Calculated properties

NbRhAl2 (No. 123) was studied in rev-vdW-DF2, where its volume equals 15.1 Å³ per atom. AuInSTe (I212121) was studied in N12, where its volume equals 28.0 Å³ per atom. Pb4Zn2Se3Te3 (No. 8) was studied in PBEsol, where its volume equals 29.6 Å³ per atom. SnGe (Pmna) was studied in r2SCAN, where its volume equals 28.7 Å³ per atom. Within r2SCAN-L, Cr3Si-type Ta3Pt is found to have a volume of 17.4 Å³ per atom. Within HISS, Ga4AlAsSb4 (No. 160) is found to have a volume of 27.3 Å³ per atom. Within OFR2, In2GeS (No. 122) is found to have a volume of 27.2 Å³ per atom. Experiment gives AgBr (Fm-3m) a volume of 24.07 Å³/atom (diffraction). silver(I) bromide (No. 216) was studied in PBEsol, where its volume equals 28.9 Å³ per atom.